HSE12s gives reidite (ZrSiO4) (space group No. 88) a theoretical largest spacing between adjacent energy levels near the Fermi level of 6.341 eV and a theoretical gap between the highest occupied and lowest unoccupied levels of 6.341 eV. Measurements on ZrSiO4 (I41/amd) find a band gap of 7.1 eV (estimate from synchrotron-excited luminescence spectra).
DFT-PBEsol gives InAl4N5 (space group I-4) a theoretical largest spacing between adjacent energy levels near the Fermi level of 2.775 eV and a theoretical gap between the highest occupied and lowest unoccupied levels of 2.775 eV. Measurements on Al0.8In0.2N (alloy, P63mc) find a band gap of 4.44 eV (film, in the basal plane, 300 K, spectroscopic ellipsometry).
hybrid DFT (HSE06) gives a Ru dopant on a Cu site in chalcopyrite CuBSe2 (1/8 substitution) (remark: doubtful) a theoretical largest spacing between adjacent energy levels near the Fermi level of 0.303 eV, a total spin moment m_s of the cell of 1 Bohr magnetons and a max. atomic spin moment m_s of 0.692 Bohr magnetons.
HSE12 gives a neutral As-on-Sb antisite defect (next to 3 Al and 1 Ga) in Ga3Al3As4Sb2 (space group No. 156) (supercell size: 48 atoms) a theoretical largest spacing between adjacent energy levels near the Fermi level of 0.821 eV and a theoretical gap between the highest occupied and lowest unoccupied levels of 0.821 eV.
PBE0 predicts that a Se dopant on a S site (site 5 of 5) in ordered Cd0.5Zn0.5S0.625Te0.375 (space group No. 156) (1/15 substitution) has a theoretical largest spacing between adjacent energy levels near the Fermi level of 1.292 eV and a theoretical gap between the highest occupied and lowest unoccupied levels of 1.292 eV.
GW (G0W0@r2SCAN) predicts that a neutral Se-site vacancy (site 3 of 4) in ordered Hg0.5Zn0.5Se (space group No. 1) (supercell size: 32 atoms) has a theoretical largest spacing between adjacent energy levels near the Fermi level of 1.662 eV and a theoretical gap between the highest occupied and lowest unoccupied levels of 1.662 eV.
r2SCAN0 gives a Ge dopant on an Al site (4-fold site) in CaAl2SiO6 (space group No. 9) (1/8 substitution) a theoretical largest spacing between adjacent energy levels near the Fermi level of 3.640 eV, a theoretical gap between the highest occupied and lowest unoccupied levels of 3.153 eV, a total spin moment m_s of the cell of 1 Bohr magnetons and a max. atomic spin moment m_s of 0.167 Bohr magnetons.
HISS predicts that F substituting for O in Ni2SiO4 (space group Fd-3m) (1 in 16) (remark: doubtful) has a theoretical largest spacing between adjacent energy levels near the Fermi level of 2.585 eV.
revPBE0 predicts that ordered Hg0.5Zn0.5S0.75Se0.25 (space group No. 6) has a theoretical largest spacing between adjacent energy levels near the Fermi level of 2.120 eV and a theoretical gap between the highest occupied and lowest unoccupied levels of 2.120 eV.
hybrid DFT (HSE06) predicts that a neutral Cu interstitial in ScCu4Ga3O8 (space group P2/m) (32-atom cell) has a theoretical largest spacing between adjacent energy levels near the Fermi level of 1.857 eV and a theoretical gap between the highest occupied and lowest unoccupied levels of 0.000 eV.
DSH predicts that Pt substituting for Mg in orthorhombic MgGeN2 (space group Pna21) (1 in 8) has a theoretical largest spacing between adjacent energy levels near the Fermi level of 2.696 eV and a theoretical gap between the highest occupied and lowest unoccupied levels of 2.696 eV. In experiments on MgGeN2 (Pna21), the band gap is 4.28 eV (film, optical transmittance).
B3PW91 gives Te substituting for B in Mg3BN3 (space group P63/mmc) (1 in 6) a theoretical largest spacing between adjacent energy levels near the Fermi level of 1.589 eV, a theoretical gap between the highest occupied and lowest unoccupied levels of 1.589 eV, a total spin moment m_s of the cell of 1 Bohr magnetons and a max. atomic spin moment m_s of 0.326 Bohr magnetons.
r2SCAN+SOC predicts that a Si dopant on a P site (site 5 of 5) in ordered Ga0.625Al0.375P0.625As0.375 (space group No. 6) (1/10 substitution) has a theoretical largest spacing between adjacent energy levels near the Fermi level of 0.440 eV and a theoretical gap between the highest occupied and lowest unoccupied levels of 0.000 eV.
TPSSh gives a Bi dopant on a Sn site (site 1 of 2) in Ba4Sn3O10 (space group No. 139) (1/6 substitution) (remark: doubtful) a theoretical largest spacing between adjacent energy levels near the Fermi level of 0.638 eV, a total spin moment m_s of the cell of 0.500 Bohr magnetons and a max. atomic spin moment m_s of 0.120 Bohr magnetons.
LDA (VWN) predicts that SnSb2Te4 (space group No. 166) has a theoretical largest spacing between adjacent energy levels near the Fermi level of 0.211 eV and a theoretical gap between the highest occupied and lowest unoccupied levels of 0.211 eV.
M06-SX gives a neutral As-on-P antisite defect (site 2 of 2) in Ga6P4SbAs (space group No. 21) (supercell size: 48 atoms) a theoretical largest spacing between adjacent energy levels near the Fermi level of 1.669 eV and a theoretical gap between the highest occupied and lowest unoccupied levels of 1.669 eV.
DFT-PBEsol predicts that W2CrSe4Te2 (space group P3m1) (remark: not the ground state; doubtful) has a theoretical largest spacing between adjacent energy levels near the Fermi level of 0.642 eV.
hybrid DFT (HSE06) gives Pb substituting for Al (site 2 of 6) in YInAl6N8 (space group Pm) (1 in 12) a theoretical largest spacing between adjacent energy levels near the Fermi level of 1.778 eV and a theoretical gap between the highest occupied and lowest unoccupied levels of 0.000 eV.
SCAN+rVV10 gives a Ru dopant on a Pt site (site 3 of 3) in PtS (space group No. 84) (6.25% Ru substitution) a theoretical largest spacing between adjacent energy levels near the Fermi level of 0.239 eV and a theoretical gap between the highest occupied and lowest unoccupied levels of 0.239 eV. Experiment gives undoped PtS (P42/mmc) an optical gap of 0.8 eV (300 K, direct).
hybrid DFT (HSE06) gives LiNbFeSn (space group F-43m) a theoretical largest spacing between adjacent energy levels near the Fermi level of 1.197 eV and a theoretical gap between the highest occupied and lowest unoccupied levels of 1.197 eV.
DD-RSH-CAM+SOC gives Ga substituting for B (site 3 of 3) in AlB6N7 (space group C2) (1 in 24) a theoretical largest spacing between adjacent energy levels near the Fermi level of 6.095 eV and a theoretical gap between the highest occupied and lowest unoccupied levels of 6.095 eV.
DFT-PBEsol gives La substituting for Ba in Ba2ThAg2Se5 (space group C2/m) (1 in 6) a theoretical largest spacing between adjacent energy levels near the Fermi level of 0.778 eV and a theoretical gap between the highest occupied and lowest unoccupied levels of 0.000 eV.
MGGAC gives chalcopyrite CdSiAs2 a theoretical largest spacing between adjacent energy levels near the Fermi level of 1.823 eV and a theoretical gap between the highest occupied and lowest unoccupied levels of 1.823 eV. Experiment gives it a band gap of 1.55 eV (chalcopyrite, at Γ).
hybrid DFT (HSE06) predicts that Zn2In2O5 (space group No. 160) has a theoretical largest spacing between adjacent energy levels near the Fermi level of 2.476 eV and a theoretical gap between the highest occupied and lowest unoccupied levels of 2.476 eV. In experiments on Zn2In2O5 (phase not stated), the band gap is 2.9 eV (3.6e+20 carriers per cm³).
ωB97X gives a neutral Al-site vacancy (site 1 of 4) in GaAl4B3N8 (space group No. 8) (supercell size: 32 atoms) (remark: doubtful: the cell, or its vacuum, may be too small for this result) a theoretical largest spacing between adjacent energy levels near the Fermi level of 7.091 eV, a theoretical gap between the highest occupied and lowest unoccupied levels of 7.091 eV, a total spin moment m_s of the cell of 1 Bohr magnetons and a max. atomic spin moment m_s of 0.612 Bohr magnetons.
hybrid DFT (HSE06) predicts that a Se dopant on an As site (next to 1 Al and 3 In) in ordered In0.4Al0.6As0.4Sb0.6 (space group No. 8) (1/6 substitution) has a theoretical largest spacing between adjacent energy levels near the Fermi level of 0.567 eV and a theoretical gap between the highest occupied and lowest unoccupied levels of 0.000 eV.
hybrid DFT (HSE06) gives a neutral Si-site vacancy in ordered Sn0.25Ge0.25Si0.5O2 (space group No. 10) (supercell size: 48 atoms) a theoretical largest spacing between adjacent energy levels near the Fermi level of 2.516 eV, a theoretical gap between the highest occupied and lowest unoccupied levels of 1.607 eV, a total spin moment m_s of the cell of 4 Bohr magnetons and a max. atomic spin moment m_s of 0.741 Bohr magnetons.
DFT (LDA) gives a S dopant on an O site (site 1 of 2) in Ba2SrO3 (space group No. 70) (1/12 substitution) a theoretical largest spacing between adjacent energy levels near the Fermi level of 2.258 eV and a theoretical gap between the highest occupied and lowest unoccupied levels of 2.258 eV.
hybrid DFT (HSE06) predicts that Zn7S6Te (space group No. 160) has a theoretical largest spacing between adjacent energy levels near the Fermi level of 1.114 eV and a theoretical gap between the highest occupied and lowest unoccupied levels of 1.114 eV.
r2SCAN+D3(BJ)-ATM predicts that a Ga dopant on a Hg site in Ag2HgSiS4 (space group No. 121) (1/4 substitution) has a theoretical largest spacing between adjacent energy levels near the Fermi level of 0.362 eV and a theoretical gap between the highest occupied and lowest unoccupied levels of 0.000 eV.
r2SCAN+rVV10 gives I substituting for Te in Pb4SSe2Te (space group P2/m) (1 in 4) a theoretical largest spacing between adjacent energy levels near the Fermi level of 0.424 eV and a theoretical gap between the highest occupied and lowest unoccupied levels of 0.000 eV.
r2SCAN-L gives Al4CO4 (space group No. 36) a theoretical largest spacing between adjacent energy levels near the Fermi level of 4.088 eV and a theoretical gap between the highest occupied and lowest unoccupied levels of 4.088 eV.